At the HSEsol level, a 2D sheet of Sc2Sb2S3Te3 shows a computed E_g (direct) of 1.797 eV.

According to rev-vdW-DF2, Ge2In2O5 in P-3m1 (constrained to the Ge2Ga2O5 lattice) has a computed E_g (direct) of 0.810 eV.

According to PBE, zircon-type YAsO4 (-0.8% [100] uniaxial strain) has a computed E_g (direct) of 3.692 eV.

At the HSE06 level, NaBiTi2O6 (sodium bismuth titanium oxide) in R3 shows a computed E_g (direct) of 4.153 eV. When Na0.5Bi0.5TiO3 (alloy, R3c) is measured, the optical gap is 3.03 eV (ceramic, direct-gap Tauc plot, UV-visible Tauc plot).

According to PBE0@PBE, high quartz (SiO2) has a computed E_g (direct) of 8.403 eV. In experiments on SiO2 (P42/mnm), the optical gap is 8.75 eV (single crystal, 290 K, optical absorption threshold).

According to PBE, ilmenite-type TiMgO3 (at 2.5 gigapascals) has a computed E_g (direct) of 3.682 eV. When TiMgO3 (geikielite, R-3) at ambient pressure is measured, the band gap is 3.7 eV.

According to PBE, Ba2SnTiO6 (barium tin titanium oxide) in Amm2 (+3% [010] uniaxial strain) has a computed E_g (direct) of 2.495 eV.

According to HSEsol, GaAlN2 (gallium aluminum nitride) in P4/mmm has a computed E_g (direct) of 3.571 eV.

According to SCAN, Sc2InN3 (scandium indium nitride) in P-3m1 has a computed E_g (direct) of 2.531 eV.

According to HSE06@PBE, Ga3SeS2 in C2/m (+1.6% biaxial strain in (010), no Poisson relaxation) has a computed E_g (direct) of 1.940 eV.

According to r²SCAN, a 2D sheet of MoSe2 (molybdenum selenide) has a computed E_g (direct) of 1.527 eV.

According to HSE06@PBE, SrBa2F6 in P-3m1 has a computed E_g (direct) of 8.947 eV.

At the mBJ level, Ge2Sb2Se5 in Cm shows a computed E_g (direct) of 0.244 eV.

According to HSE06@PBE, InGa3O6 (indium gallium oxide) in Cm has a computed E_g (direct) of 3.315 eV. When In0.5Ga1.5O3 (alloy, monoclinic beta-Ga2O3 type (dominant), C2/m) is measured, the band gap is 4.55 eV (film).

At the MS2 level, zincblende GaAs shows a computed E_g (direct) of 0.849 eV. When it is measured, the band gap is 1.43 eV (bulk).

At the HSE06@PBE level, MgZnW2O8 (magnesium zinc tungsten oxide) in P2 (+1.2% [001] uniaxial strain) shows a computed E_g (direct) of 5.013 eV.